Calculations on Mo3MgS4 in No. 1 with r2SCAN yield a shear modulus of 46 GPa and a Young's modulus of 116 GPa.
With r2SCAN+U, we obtain for Fe38O39 in P-1 a shear modulus of 62 GPa and a Young's modulus of 167 GPa.
With r2SCAN, we obtain for VTaC in No. 156 a shear modulus of 125 GPa and a Young's modulus of 322 GPa.
With r2SCAN, we obtain for silver(III) oxide in No. 43 a shear modulus of 39 GPa and a Young's modulus of 102 GPa.
Calculations on MgHgSe2 in Pmn21 with r2SCAN+rVV10 yield a shear modulus of 15 GPa and a Young's modulus of 40 GPa.
With r2SCAN+U, we obtain for vanadium monoxide in No. 59 a shear modulus of 105 GPa and a Young's modulus of 264 GPa.
With r2SCAN, we obtain for NiVNb in No. 38 a shear modulus of 84 GPa and a Young's modulus of 223 GPa.
With r2SCAN+U, we obtain for V4Ag3O12 in No. 1 a shear modulus of 23 GPa and a Young's modulus of 62 GPa.
Calculations on Ca2CoSi2O7 in P-421m with r2SCAN+U yield a shear modulus of 34 GPa and a Young's modulus of 92 GPa.
With r2SCAN, we obtain for Rh3Mg3Ge in No. 166 a shear modulus of 69 GPa and a Young's modulus of 175 GPa.
With r2SCAN, we obtain for KSbP2S6 in No. 4 a shear modulus of 9 GPa and a Young's modulus of 22 GPa.
With r2SCAN+rVV10, we obtain for Ca3PCl3 in Pm-3m a shear modulus of 31 GPa and a Young's modulus of 76 GPa.
With r2SCAN+U, we obtain for CrCoRbF6 in No. 12 a shear modulus of 29 GPa and a Young's modulus of 74 GPa.
Calculations on AgSbTe in No. 12 with r2SCAN+rVV10 yield a shear modulus of 17 GPa and a Young's modulus of 43 GPa.
Calculations on triiron silicide in No. 225 with r2SCAN yield a shear modulus of 49 GPa and a Young's modulus of 136 GPa. As measured, it has a shear modulus of 88 GPa (experimental value quoted from Rausch and Kayser) and a Young's modulus of 200 GPa (polycrystal, 293 K, flexural resonance).
With r2SCAN, we obtain for Mn2GaSi in I4mm a shear modulus of 89 GPa and a Young's modulus of 214 GPa.
With r2SCAN+rVV10, we obtain for AgGeF6 in P-1 a shear modulus of 19 GPa and a Young's modulus of 49 GPa.
With r2SCAN, we obtain for rorisite (calcium fluorochloride) a shear modulus of 30 GPa and a Young's modulus of 75 GPa.
Calculations on AlFeLiH6 in No. 146 with r2SCAN yield a shear modulus of 47 GPa and a Young's modulus of 109 GPa.
Calculations on Cu2Mg(PO4)2 in P-1 with r2SCAN+U yield a shear modulus of 50 GPa and a Young's modulus of 130 GPa.
Calculations on Si2Te in No. 59 with r2SCAN+rVV10 yield a shear modulus of 30 GPa and a Young's modulus of 72 GPa.
Calculations on lithium disilicate in No. 37 with r2SCAN+rVV10 yield a shear modulus of 52 GPa and a Young's modulus of 130 GPa. Measurements on it find a Young's modulus of 122 GPa (polycrystal, 295 K, ultrasonic resonance). Measurements on Li2Si2O5 (amorphous) find a shear modulus of 30 GPa.
Calculations on ZrTi2Al5 in I4/mmm with r2SCAN yield a shear modulus of 85 GPa and a Young's modulus of 205 GPa.
With r2SCAN, we obtain for LaRh2B2 in Fddd a shear modulus of 49.4 GPa and a Young's modulus of 135 GPa.
With r2SCAN+rVV10, we obtain for stannite CdCu2SiTe4 in No. 121 a shear modulus of 24 GPa and a Young's modulus of 62 GPa.
Calculations on SrCaC2O6 in No. 26 with r2SCAN+rVV10 yield a shear modulus of 36 GPa and a Young's modulus of 93 GPa.
Calculations on half-Heusler SnCoNb with r2SCAN yield a shear modulus of 86 GPa and a Young's modulus of 220 GPa.
With r2SCAN, we obtain for Ba3Sb2O8 in R-3m a shear modulus of 30 GPa and a Young's modulus of 79 GPa.
With r2SCAN+U, we obtain for FeCu2O4 in No. 74 a shear modulus of 65 GPa and a Young's modulus of 173 GPa.
Calculations on Sn3La5 in No. 193 (spin polarisation off) with r2SCAN yield a shear modulus of 27.5 GPa and a Young's modulus of 69.1 GPa.
With r2SCAN+U, we obtain for beta-chromium arsenate a shear modulus of 67 GPa and a Young's modulus of 166 GPa.
Calculations on Ga4Pb3O12 in No. 2 with r2SCAN yield a shear modulus of 33 GPa and a Young's modulus of 92 GPa.